Computed values

[rMS-RPBEl] Ca2ZnO3 (P-3m1): atomic volume = 12.9 A^3/atom
[PBEsol] CdZn2O3 (P3m1): atomic volume = 13.1 A^3/atom
[PBEsol] MgHg2S3 (Cm), Imm2-type ordering: atomic volume = 24.4 A^3/atom
[r2SCAN+rVV10] InGa3P4 (P3m1), -1% biaxial strain in the (10-10) plane: atomic volume = 21.1 A^3/atom
[HSE06] IrMn3Ag2 (Pm), (001) biaxial strain, ε = -2% (remark: doubtful): atomic volume = 16.1 A^3/atom
[MACE-MPA-0+D3(BJ) (machine-learned potential)] BiPOS2 (P4/nmm): atomic volume = 18.0 A^3/atom
[rVV10] C6Al2Cl10N2S4 (P-1), at p = 1 GPa: atomic volume = 20.5 A^3/atom [expt.: C6Al2Cl10N2S4 (P-1) at ambient pressure: volume = 22.63 Å³/atom (293 K, diffraction)]
[PBEsol] PbNiC2O6 (R-3m), at p = 7.5 GPa: atomic volume = 10.5 A^3/atom
[PBEsol] Sc4Ag2NiAl (R-3m): atomic volume = 18.3 A^3/atom
[PBEsol] Ba3RuFe2Se9 (P-3m1): atomic volume = 23.5 A^3/atom
[optPBE-vdW] V6Ga2C (I4/mmm): atomic volume = 13.0 A^3/atom
[MACE-MPA-0 (machine-learned potential)] NaCd4Bi3 (P4/mmm): atomic volume = 31.6 A^3/atom
[PET-OMat-S+D3(BJ) (machine-learned potential)] C7H3F2N (P21/m), at 6 GPa: atomic volume = 9.1 A^3/atom [expt.: C7H3F2N (P21/m) at ambient pressure: volume = 11.80 Å³/atom (172 K, diffraction)]
[PET-OMat-S (machine-learned potential)] Bi-V: atomic volume = 32.5 A^3/atom [expt.: Bi (R-3m): volume = 34.99 Å³/atom (4 K, diffraction)]
[r2SCAN] Sr2CrTaO6 (P4/mcc) (remark: not the ground state): atomic volume = 12.4 A^3/atom
[r2SCAN] ZrTe (P-6m2): atomic volume = 24.3 A^3/atom [expt.: volume = 23.68 Å³/atom (diffraction)]
[PBEsol] brannerite-type ZnV2O6 (C2/m), -1% uniaxial strain along [001]: atomic volume = 10.8 A^3/atom [expt.: unstrained ZnV2O6 (C2): volume = 11.07 Å³/atom (diffraction)]
[PBEsol] LaNiAs2 (P4/nmm): atomic volume = 19.7 A^3/atom
[rev-vdW-DF2] Lu2CCl2 (R-3m), uniaxial [1-100] strain of +1%: atomic volume = 20.2 A^3/atom
[GFN1-xTB (tight binding)] In7P5As2 (I-4m2), +4.5% biaxial strain in the (100) plane: atomic volume = 28.4 A^3/atom
[MACE-MPA-0 (machine-learned potential)] Sr3NiN3 (Cmcm): atomic volume = 17.9 A^3/atom
[LDA] KInO2 (R-3m): atomic volume = 16.2 A^3/atom
[rVV10] laitakarite (Bi4Se3) (R-3m), -1% biaxial strain in the (10-10) plane: atomic volume = 31.5 A^3/atom [expt.: unstrained Bi4Se3 (R-3m): volume = 30.08 Å³/atom (diffraction)]
[LDA] Ni2B3 (P63/mmc): atomic volume = 8.0 A^3/atom